Computed values

compound, symmetry, theory, G [GPa], Young's modulus (Y) [GPa], measured
SrNiGe2, #63, r2SCAN meta-GGA, 44, 110, -
Ag2SnTeS2, #36, r2SCAN+rVV10, 11, 32, -
NiAs-type ScTe, -, r2SCAN meta-GGA, 37, 95, -
CaGeN, #129, r2SCAN meta-GGA, 57, 140, -
PbSiF6, #148, r2SCAN meta-GGA, 12, 31, -
Sc3S2, #166, r2SCAN meta-GGA, 48, 123, -
TlAlO2, #227, r2SCAN meta-GGA, 37, 101, -
FeCo5Ga4, R-3m, r2SCAN meta-GGA, 96, 245, -
Ti4MoC4N, #194, r2SCAN meta-GGA, 209, 507, -
LiPdH3, #221, r2SCAN meta-GGA, 41, 108, -
CaMn3Al9, #12, r2SCAN meta-GGA, 66, 156, -
BaAu, #62, r2SCAN meta-GGA, 13, 34, -
alpha-Sr3(PO4)2, R-3m, r2SCAN meta-GGA, 49, 127, -
BaGeN2, #64, r2SCAN meta-GGA, 28, 77, -
CaMg, #221, r2SCAN meta-GGA, 14, 36, -
epsilon-TiO, -, r2SCAN meta-GGA, 144.7, 360, -
Si2ON2, Cmc21, r2SCAN+rVV10, 101, 239, "shear modulus = 92 GPa (ceramic, hot-pressed), Young's modulus = 216.5 GPa (polycrystal, 100% dense, ultrasonic pulse-echo overlap and resonance)"
Li2AuBi, #216, r2SCAN+rVV10, 16, 43, -
Ho2Th, #71, r2SCAN meta-GGA, 25, 65, -
LSO (Lu2SiO5), -, r2SCAN meta-GGA, 68, 169, "shear modulus = 71 GPa (polycrystal, 295 K, impulse excitation), Young's modulus = 176 GPa (polycrystal, 295 K, impulse excitation)"
sodalite-type Ca4Al6O13, -, r2SCAN meta-GGA, 35, 95, -
tetragonal scheelite BiVO4, #88, r2SCAN meta-GGA, 46, 125, -
LiH3As2O7, #2, r2SCAN meta-GGA, 9, 23, -
AlPO4, P21, r2SCAN meta-GGA, 20, 43, "AlPO4 (α-quartz type, P3121): shear modulus = 33.02 GPa (298 K, Hill average from single-crystal constants, ultrasonic pulse)"